## CuPt-ordered InGaSb₂ [R3m]
PBE+D3(BJ) results
atomic volume: 32.2 Å³ per atom

## RbO [Immm]
MACE-MPA-0+D3(BJ) (machine-learned potential) results
atomic volume: 22.3 Å³ per atom

## zinc-blende GaAs
LDA results
atomic volume: 22.3 Å³ per atom
lab value: volume 22.59 Å³/atom (diffraction)

## ZrSnSe4 [C2/m]
r2SCAN+D3(BJ) results
Se–neighbour distance averaged over the 3 closest atoms: 2.711 Å

## In₂AlBN₄ [P3m1], (2+2) SL
PET-OMAD-S (machine-learned potential) results
E_f: -0.26 eV/atom

## RhPt [P4/nmm], (2+2) SL
PBE results
atomic volume: 14.8 Å³ per atom

## Co₂Ni₂SiGe₃ [Pm], (1+1) SL
vdW-DF-cx results
D(E) averaged from about 0.4 eV below to about 0.4 eV above EF: 0.421 states/eV per atom

## TiSnS2TeSe [P3m1], 2 + 2 superlattice
PBE+D3(BJ) results
E_f: -0.73 eV/atom

## Bi2Se2Te, sheet, two layers, turned 180°, Se over Se
r2SCAN+D3(BJ) results
adhesion energy between the two layers: 0.172 J m⁻²

## HfZrTi2Nb2N6 [P3m1], 1 + 1 superlattice
PBEsol results
volumetric mass density: 8.405 g/cm3
mean nearest-neighbour distance: 2.167 Å
a-axis lattice constant: 3.089 Å
lattice constant c: 15.19 Å
Zr–neighbour distance averaged over the 6 closest atoms: 2.244 Å
Hf–neighbour distance averaged over the 6 closest atoms: 2.205 Å

## TaNbS₂Se₂ [P3m1], (2+2) SL
PBE+D3(BJ) results
volumetric mass density: 7.042 g/cm3
mean nearest-neighbour distance: 2.529 Å
a-axis lattice constant: 3.360 Å
lattice constant c: 23.93 Å
Nb–neighbour distance averaged over the 6 closest atoms: 2.529 Å
Ta–neighbour distance averaged over the 6 closest atoms: 2.531 Å

## SbBiSeTe2, sheet, two layers, parallel, Te over Te
PBE+D3 results
adhesion energy between the two layers: 0.209 J m⁻²

## BaSrTaSnO6 [P4/mmm], 2 + 2 superlattice
PBEsol results
atomic volume: 14.1 Å³ per atom

## AgInTe₂ [I4̄2d]
LDA results
remark: doubtful: the gap is so narrow that the bands may be crossed or inverted
calculated energy gap: 0.06 eV
lab value: band gap 0.95 eV (chalcopyrite)

## MnFeCoNi₂ [Pc], (2+2) SL
MEAM (force field) results
VRH shear modulus G: 68.78 GPa
Hill Young's modulus EH: 183.2 GPa
Hill-averaged Poisson ratio: 0.331
longitudinal wave velocity of the polycrystalline aggregate: 5.721 km s⁻¹
transverse sound velocity vt of the polycrystalline aggregate: 2.873 km s⁻¹
Debye characteristic temperature from elastic data: 425.7 K

## GaSe, sheet, two layers, parallel, Se over Se
HSE06 results
calculated energy gap: 2.66 eV

## ZrAsBr, two-dimensional crystal, 180°-twisted bilayer, As-on-As stacking
PBE+D3(BJ) results
remark: doubtful
ionisation energy: 4.49 eV

## ZrTi₂VSi₂Ge₂ [Pmmm], (2+2) SL
PET-OMAD-S (machine-learned potential) results
E_f: -0.48 eV/atom

## Bi₂SeTe₂, two-dimensional crystal, 180°-twisted bilayer, Te-on-Te stacking
PBE+D3(BJ) results
a-axis lattice constant: 4.259 Å
mean nearest-neighbour distance: 3.046 Å
thickness excluding van der Waals radii: 18.32 Å
centre-to-centre interlayer spacing: 11.05 Å

## InGaAl₂N₄ [Pm], (2+2) SL
PBE results
effective mass of electrons: 0.23 m₀

## Ni2SeS [P-6m2], 1 + 1 superlattice
RPBE results
atomic volume: 15.0 Å³ per atom

## PtO₂, two-dimensional crystal, two monolayers in the same orientation, oxygen above oxygen
LDA results
adhesion energy between the two layers: 0.053 J m⁻²

## PdPtSi2 [P21/m], 1 + 1 superlattice
PET-MAD-S 1.6 (machine-learned potential) results
VRH shear modulus G: 69.27 GPa
Hill Young's modulus EH: 181.1 GPa
highest Γ-point phonon frequency of the simulation cell: 381.4 cm^-1
Hill-averaged Poisson ratio: 0.307
longitudinal wave velocity of the polycrystalline aggregate: 5.004 km s⁻¹
transverse sound velocity vt of the polycrystalline aggregate: 2.642 km s⁻¹

## Nb2Mo3W3 [R-3m], 1 + 1 superlattice
r2SCAN results
E_f: -0.07 eV/atom